First-principles data

crystal & space group & case & theory & result & experimental value \\
\hline
InSb-IV & Cmcm & - & r2SCAN & volume 28.7 Å³ per atom & InSb (F-43m): volume = 33.98 Å³/atom (diffraction) \\
TiMoS3Se & P3m1 & - & LDA & formation energy -1.25 eV per atom & - \\
monoclinic Co$_2$GeSi & P2$_1$ & strained +2.25% in shear between [010] and [001] & MACE-MPA-0 (machine-learned potential) & energy relative to the unstrained cell 2.019 meV/atom; shear stress 2.487 GPa & - \\
orthorhombic AlB$_3$N$_3$P & Imm2 & at 3 gigapascals & rev-vdW-DF2 & hole mass (harmonic mean over directions) 0.547 m_e & - \\
CdZnTe2 & R3m & - & bond-order (force field) & lowest optical phonon at the zone centre (negative if imaginary) 62.17 cm⁻¹ & - \\
orthorhombic SiGe & Ama2 & strained +1.5% in shear between [001] and [010] & Tersoff (force field) & lowest optical phonon at the zone centre (negative if imaginary) 124.1 cm⁻¹ & - \\
rhombohedral Cs$_4$HgP$_2$ & R$\bar{3}$m & - & PET-OMAD-S (machine-learned potential) & lowest optical phonon at the zone centre (negative if imaginary) 30.22 cm⁻¹ & - \\
tetragonal CdSnSSe & P4/mmm & at 2 gigapascals & SevenNet-0 (machine-learned potential) & volume 23.5 Å³ per atom & - \\